DFT-HSE06 run on AgIn11(PF6)12 [#164] finished: calculated bandgap energy = 5.14 eV
DFT-r2SCAN run on Ca2Ir2O7 [#74] finished: calculated density = 7.20 g/cm3, energy relative to competing phases = -32 meV/atom, cohesion energy = 5.30 eV per atom, total density of states (TDOS) at E_F = 0.37 per eV per atom
r2SCAN+rVV10 run on ordered Si2Te0.5S0.5 [#13], spin-restricted finished: ΔE_f = -0.04 eV per atom
DFT-HSE06 run on Sc4Hf3O12 [P-1] finished: calculated direct gap E_g^dir = 6.09 eV, calculated E_gap with SO coupling = 6.01 eV
DFT-r2SCAN run on CrMn2AlB4 [#47] finished: largest atom-resolved magnetic moment = 2.51 μB, magnetic polarization J = 0.00 T, magnitude of the spin polarization at the Fermi level = 0.00 %
DFT-r2SCAN run on SrLaZnRuO6 [#4] finished: calculated density = 6.55 g/cm3, energy relative to competing phases = -16 meV/atom, cohesion energy = 5.45 eV per atom
DFT-HSE06 run on Ga2Al4O9 [#12], neutral O-site vacancy, O-rich regime finished: defect formation enthalpy ΔH_f = 4.24 eV
DFT-r2SCAN run on CdS [P63mc], (11-21) surface finished: surface formation energy = 0.50 J/m2
DFT-PBEsol run on ZrTi4N [#15], Y in dilute solid solution finished: solution energy of Y on the Zr site = 0.70 eV, Zr-site substitutional solution enthalpy of Y at solute saturation = 0.70 eV, misfit volume of substitutional yttrium on the zirconium sublattice = 4.4 Å^3
r2SCAN+rVV10 run on chalcopyrite CuAlS2 [I-42d], (211) surface finished: surface formation energy = 0.97 J/m2
RPBE run on MnFe2Co3 [P4/mmm], (001) surface finished: E_ad of H using RPBE = -0.26 eV, E_ad of Cl using RPBE = -1.42 eV, hydrogen adsorption energy minus chlorine adsorption energy calculated with the RPBE functional = 1.17 eV
DFT-r2SCAN run on Ti2ZnN [#63], interstitial Br atom (remark: with one Zn atom pushed out of its site) finished: volume occupied by a single inserted Br atom = 18.9 Å^3
DFT-r2SCAN run on YTi2Ir2 [#139] finished: calculated density = 9.85 g/cm3, energy relative to competing phases = -34 meV/atom, cohesion energy = 6.45 eV per atom, total density of states (TDOS) at E_F = 0.93 per eV per atom
DFT-r2SCAN run on NiW23N48 [#5] finished: net spin moment = 0.00 Bohr magnetons per atom
DD-RSH-CAM with spin-orbit coupling run on Zn2AlO2N [#36] finished: calculated bandgap energy = 4.17 eV
HSE06+TS run on 4H(a)-TaSe2, scheme: MBD-FI, parts: layers finished: interlayer binding energy at the HSE06+TS level = 31.16 meV/Å^2
DFT-r2SCAN run on (001)-oriented RhGa5 surface [#140] finished: surface formation energy = 0.91 J/m2
DFT-r2SCAN run on Sc3TiO6 [#11] finished: net spin moment = 0.00 Bohr magnetons per atom
r2SCAN+rVV10 run on (105)-oriented SrNi2Sb2 surface [#139], spin-restricted finished: surface formation energy = 0.80 J/m2
DFT-r2SCAN run on ordered Lu2Hf0.125Zr1.875O7 [#8] finished: calculated density = 6.28 g/cm3, energy relative to competing phases = 133 meV/atom, cohesion energy = 7.32 eV per atom
DFT-r2SCAN run on MgPdAl [#38] finished: net spin moment = 0.00 Bohr magnetons per atom
DFT-r2SCAN run on CsCl-type MgRh [#221] finished: cell volume per atom = 14.7 Å³ per atom [expt.: volume 14.88 Å³/atom (diffraction)]
QSGW with the vertex run on Mg4Te3S [Pmm2] finished: QP energy gap at the vertex-corrected QSGW level = 3.49 eV, E_g^dir (QSGW + vertex) = 3.57 eV
r2SCAN+rVV10 run on PbSnS2 [#11] finished: shear modulus μ = 20 GPa, modulus of elasticity = 50 GPa